1. ordered Mg<sub>0.4</sub>Zn<sub>0.4</sub>Cd<sub>0.2</sub>Se<sub>0.8</sub>Te<sub>0.2</sub> (Cm), 50% unlike-species pairs, Cm ordering: hybrid DFT (HSE06) (remark: doubtful: it includes the strain energy of another functional's geometry) energy relative to the Cm order with 47% unlike pairs -1.258 meV/atom
2. ordered Mg<sub>0.5</sub>Cd<sub>0.5</sub>S<sub>0.875</sub>Se<sub>0.125</sub> (P3m1): DFT (r2SCAN) volume 24.5 Å³ per atom
3. VMoCo8 (P4/m): r²SCAN+rVV10 (remark: doubtful) volume 11.4 Å³ per atom
4. chalcopyrite ZnGeAs<sub>2</sub>: hybrid DFT (HSE06) volume 22.7 Å³ per atom [measured: volume = 22.40 Å³/atom (diffraction)]